Calculated properties

We ran r2SCAN+rVV10 on YbTe2 (P4/nmm) (remark: the magnetic order is undecided) and found that its highest magnetic moment on any atom is 0.37 μB, its μ0M is 0.00 T, its Fermi-level spin polarization magnitude is 0.0 % and its energy of the lowest non-ferromagnetic order relative to the ferromagnetic state is -2 meV per magnetic atom.
We ran r2SCAN+rVV10 on CaTi2S4 (P2/m) (remark: the magnetic order is undecided) and found that its highest magnetic moment on any atom is 0.67 μB, its μ0M is 0.14 T, its Fermi-level spin polarization magnitude is 48 % and its energy of the lowest non-ferromagnetic order relative to the ferromagnetic state is 0.0 meV per magnetic atom.
We ran r2SCAN+U on Li2CoF4 (C2/m) (remark: the magnetic order is undecided) and found that its highest magnetic moment on any atom is 2.64 μB, its μ0M is 0.48 T and its energy of the lowest non-ferromagnetic order relative to the ferromagnetic state is 0.0 meV per magnetic atom.
We ran r2SCAN+rVV10 on Cs2LiFeCl6 (No. 225) and found that its highest magnetic moment on any atom is 4.00 μB, its μ0M is 0.00 T and its energy of the lowest non-ferromagnetic order relative to the ferromagnetic state is -10 meV per magnetic atom.
When perovskite-type YRh3B (Pm-3m) is calculated with r2SCAN meta-GGA (remark: the magnetic order is undecided), the highest magnetic moment on any atom is 0.19 μB, the μ0M is 0.09 T, the Fermi-level spin polarization magnitude is 3 % and the energy of the lowest non-ferromagnetic order relative to the ferromagnetic state is 2 meV per magnetic atom.
When cubic perovskite BaMoO3 is calculated with r2SCAN meta-GGA, the highest magnetic moment on any atom is 0.82 μB, the μ0M is 0.00 T, the Fermi-level spin polarization magnitude is 0.0 % and the energy of the lowest non-ferromagnetic order relative to the ferromagnetic state is -112 meV per magnetic atom.
When UScC2 (No. 166) is calculated with r2SCAN meta-GGA, the highest magnetic moment on any atom is 0.82 μB, the μ0M is 0.00 T, the Fermi-level spin polarization magnitude is 0.0 % and the energy of the lowest non-ferromagnetic order relative to the ferromagnetic state is -8 meV per magnetic atom.
We ran r2SCAN+U on Cd2Mn3O8 (No. 12) (remark: the magnetic order is undecided) and found that its highest magnetic moment on any atom is 2.67 μB, its μ0M is 0.72 T and its energy of the lowest non-ferromagnetic order relative to the ferromagnetic state is 0.0 meV per magnetic atom.
We ran r2SCAN meta-GGA on VRhSi (No. 62) and found that its highest magnetic moment on any atom is 1.74 μB, its μ0M is 0.00 T, its Fermi-level spin polarization magnitude is 0.0 % and its energy of the lowest non-ferromagnetic order relative to the ferromagnetic state is -95 meV per magnetic atom.
When Rb2ZnF6 (No. 225) is calculated with r2SCAN meta-GGA, the highest magnetic moment on any atom is 0.44 μB, the μ0M is 0.00 T and the energy of the lowest non-ferromagnetic order relative to the ferromagnetic state is -3 meV per magnetic atom.
When Cr2S3 (C2/m) is calculated with r2SCAN+rVV10, the highest magnetic moment on any atom is 2.77 μB, the μ0M is 0.00 T and the energy of the lowest non-ferromagnetic order relative to the ferromagnetic state is -25 meV per magnetic atom. Measurements on Cr2S3 (β, R-3) find an ordered moment of 1.82 μB (for Cr, 4.2 K, Cr III site).
When CaMgNb2O6 (No. 146) is calculated with r2SCAN meta-GGA, the highest magnetic moment on any atom is 0.53 μB, the μ0M is 0.20 T, the Fermi-level spin polarization magnitude is 100 % and the energy of the lowest non-ferromagnetic order relative to the ferromagnetic state is 30.8 meV per magnetic atom.
We ran r2SCAN meta-GGA on CoNiBeSi (No. 216) and found that its highest magnetic moment on any atom is 0.98 μB, its μ0M is 0.37 T, its Fermi-level spin polarization magnitude is 44 % and its energy of the lowest non-ferromagnetic order relative to the ferromagnetic state is 68 meV per magnetic atom.
When Y2N (No. 141) is calculated with r2SCAN meta-GGA, the highest magnetic moment on any atom is 0.11 μB, the μ0M is 0.17 T and the Fermi-level spin polarization magnitude is 34 %.
We ran r2SCAN meta-GGA on NbWO4 (P21) and found that its highest magnetic moment on any atom is 0.25 μB, its μ0M is 0.00 T and its energy of the lowest non-ferromagnetic order relative to the ferromagnetic state is -19 meV per magnetic atom.
When CsRu2B2 (No. 139) is calculated with r2SCAN meta-GGA (remark: the magnetic order is undecided), the highest magnetic moment on any atom is 0.28 μB, the μ0M is 0.06 T, the Fermi-level spin polarization magnitude is 1 % and the energy of the lowest non-ferromagnetic order relative to the ferromagnetic state is 0.0 meV per magnetic atom.
We ran r2SCAN meta-GGA on SrFeAsH (No. 129) and found that its highest magnetic moment on any atom is 2.92 μB, its μ0M is 0.00 T and its energy of the lowest non-ferromagnetic order relative to the ferromagnetic state is -322 meV per magnetic atom.
We ran r2SCAN+U+rVV10 on rhombohedral lanthanum chromite and found that its highest magnetic moment on any atom is 2.35 μB, its μ0M is 0.00 T and its energy of the lowest non-ferromagnetic order relative to the ferromagnetic state is -73 meV per magnetic atom. Measurements on LaCrO3 (Pnma) find an ordered moment of 2.49 μB (powder, for Cr, neutron diffraction).
When UTc2 (No. 166) is calculated with r2SCAN meta-GGA, the highest magnetic moment on any atom is 1.67 μB, the μ0M is 0.28 T, the Fermi-level spin polarization magnitude is 35 % and the energy of the lowest non-ferromagnetic order relative to the ferromagnetic state is 28 meV per magnetic atom.
We ran r2SCAN meta-GGA on Mn3GaC (No. 221) and found that its highest magnetic moment on any atom is 3.07 μB, its μ0M is 0.00 T, its Fermi-level spin polarization magnitude is 0.0 % and its energy of the lowest non-ferromagnetic order relative to the ferromagnetic state is -16 meV per magnetic atom. Experiment gives it an ordered moment of 1.8 μB (for Mn, neutron diffraction) and a saturation moment per atom of 0.6622 μB (powder, in a saturating field, 4.2 K, high-field magnetisation).
When Nb5V4S (Amm2) is calculated with r2SCAN meta-GGA, the highest magnetic moment on any atom is 1.43 μB, the μ0M is 0.00 T, the Fermi-level spin polarization magnitude is 0.0 % and the energy of the lowest non-ferromagnetic order relative to the ferromagnetic state is -44 meV per magnetic atom.
When NaMnZnGe2 (No. 129) is calculated with r2SCAN meta-GGA, the highest magnetic moment on any atom is 3.77 μB, the μ0M is 0.00 T, the Fermi-level spin polarization magnitude is 0.0 % and the energy of the lowest non-ferromagnetic order relative to the ferromagnetic state is -109 meV per magnetic atom.
We ran r2SCAN meta-GGA on Li7Ba2Zn (No. 139) and found that its highest magnetic moment on any atom is 0.05 μB, its μ0M is 0.01 T and its Fermi-level spin polarization magnitude is 5 %.
When Cu3Cl4 (No. 121) is calculated with B3LYP, the highest magnetic moment on any atom is 0.23 μB and the μ0M is 0.01 T.
When Zr2Fe12P7 (P-6) is calculated with r2SCAN meta-GGA (remark: the magnetic order is undecided), the highest magnetic moment on any atom is 2.36 μB, the μ0M is 0.00 T, the Fermi-level spin polarization magnitude is 0.0 % and the energy of the lowest non-ferromagnetic order relative to the ferromagnetic state is -64 meV per magnetic atom.
We ran r2SCAN meta-GGA on YFe2B2 (No. 139) (remark: the magnetic order is undecided) and found that its highest magnetic moment on any atom is 1.71 μB, its μ0M is 0.58 T, its Fermi-level spin polarization magnitude is 5 % and its energy of the lowest non-ferromagnetic order relative to the ferromagnetic state is 0.0 meV per magnetic atom.
We ran r2SCAN meta-GGA on Ba2Hg2InSn (No. 187) and found that its highest magnetic moment on any atom is 0.11 μB, its μ0M is 0.04 T, its Fermi-level spin polarization magnitude is 65 % and its energy of the lowest non-ferromagnetic order relative to the ferromagnetic state is 56 meV per magnetic atom.
When arsenopyrite-type FeAsTe is calculated with r2SCAN meta-GGA, the highest magnetic moment on any atom is 0.93 μB, the μ0M is 0.00 T, the Fermi-level spin polarization magnitude is 0.0 % and the energy of the lowest non-ferromagnetic order relative to the ferromagnetic state is -36 meV per magnetic atom.
When Co2GeO6 (C2/m) is calculated with r2SCAN meta-GGA, the highest magnetic moment on any atom is 0.69 μB, the μ0M is 0.00 T and the energy of the lowest non-ferromagnetic order relative to the ferromagnetic state is -17.9 meV per magnetic atom.
We ran r2SCAN+rVV10 on MnCl3 (manganese(III) chloride) (No. 167) and found that its highest magnetic moment on any atom is 4.01 μB, its μ0M is 0.55 T and its energy of the lowest non-ferromagnetic order relative to the ferromagnetic state is 31 meV per magnetic atom.
We ran r2SCAN meta-GGA on Cr3As (No. 223) and found that its highest magnetic moment on any atom is 2.31 μB, its μ0M is 0.00 T, its Fermi-level spin polarization magnitude is 0.0 % and its energy of the lowest non-ferromagnetic order relative to the ferromagnetic state is -64 meV per magnetic atom.
We ran r2SCAN meta-GGA on Hf3Bi (No. 139) and found that its highest magnetic moment on any atom is 0.23 μB, its μ0M is 0.07 T, its Fermi-level spin polarization magnitude is 14 % and its energy of the lowest non-ferromagnetic order relative to the ferromagnetic state is 5.6 meV per magnetic atom.